Calculated properties

When ScSnGeSbSe5 (P3m1) is calculated with rev-vdW-DF2, the electron band mass is 0.57 m_0.
We ran PBE+D3(BJ) on tetragonal TlInTe5 (No. 82) and found that its reciprocal of the direction-averaged inverse hole effective mass is 0.240 m_0, its polycrystalline shear modulus in the Voigt-Reuss-Hill approximation is 15.27 GPa, its Young's modulus (Voigt–Reuss–Hill average) is 37.14 GPa, its max. Γ phonon freq. (computed cell) is 176.6 cm-1, its mixing enthalpy with respect to I4/m In2Te5 and I4/m Tl2Te5 is 1.068 meV per atom and its VRH Poisson's ratio is 0.216.
We ran DFT-PBE on a (100)-oriented tetragonal Sr2ZrTiO6 surface (No. 87) (8.5 Å film) and found that its computed band gap is 2.89 eV.
We ran GFN1-xTB (tight binding) on monoclinic SnSi3Ge3C (No. 8) and found that its cell volume per atom is 20.4 Å3/atom.
We ran DFT-PBEsol on NiAgCu2 (I-4m2) and found that its N(E) within ~0.2 eV of EF is 0.473 states/eV per atom and its Fermi velocity averaged over the Fermi surface is 5.808 10⁵ m/s.
We ran SCAN on θ-Al2Cu and found that its N(E) within ~0.4 eV of EF is 0.333 states/eV per atom.
When neutral interstitial B in orthorhombic Co2Ni2Si7Ge (No. 42) (24-atom cell) is calculated with DFT-PBEsol, the N(E) within ~0.4 eV of EF is 0.247 states/eV per atom.
When Pb substituting for Ga in In3GaN4 (P3m1) (1 in 4) is calculated with DFT-PBEsol, the lattice constant a is 3.490 Å, the c is 11.30 Å, the avg. dopant–NN distance (4 neighbors) is 2.267 Å and the atomic volume change ΔΩ/Ω0 is 3.014 %.
We ran HSE06@PBE on a nanosheet of monoclinic Sn4SSe2Te (No. 6) (1 layer) and found that its VBM depth below vacuum is 4.27 eV.
When substitutional Bi on the As site in tetragonal NbSiAs (No. 129) (1 in 8) is calculated with DFT-r2SCAN, the energy of substitution is 1.78 eV.
When a neutral Se antisite on the Pb site (next to 5 S and 1 Se) in triclinic Pb3S2Se (No. 2) (36-atom cell) is calculated with PW91 (remark: doubtful: the moment doesn't fit the electron count, so bands are partly filled on this k-mesh), the computed widest DOS gap near the Fermi level EF is 0.229 eV and the computed E_LUMO − E_HOMO is 0.000 eV.
When C11b Ti2Pd is calculated with DFT (LDA), the N(E) within ~0.2 eV of EF is 0.668 states/eV per atom and the Fermi velocity averaged over the Fermi surface is 3.997 10⁵ m/s.
We ran PBE0+D3(BJ) on a neutral O vacancy (2-fold site) in BaAl2B2O7 (R32) (48-atom cell) and found that its computed widest DOS gap near the Fermi level EF is 5.349 eV and its computed E_LUMO − E_HOMO is 5.349 eV. Measurements on undoped BaAl2B2O7 (R32) find an optical gap of 6.19 eV.
We ran DFT-r2SCAN on tetragonal BaSrNb2O6 (No. 123) and found that its N(E) within ~0.4 eV of EF is 0.248 states/eV per atom.
We ran DFT-r2SCAN on Sb substituting for Pb in cotunnite (PbCl2) (Pnma) (12.5% Sb) and found that its cell spin magnetic moment is 0.999 μB and its largest local magnetic moment (spin contribution) is 0.364 μB.
When rhombohedral AlGa3P2As2 (No. 160) is calculated with GFN1-xTB (tight binding), the max. Γ phonon freq. (computed cell) is 400.8 cm-1.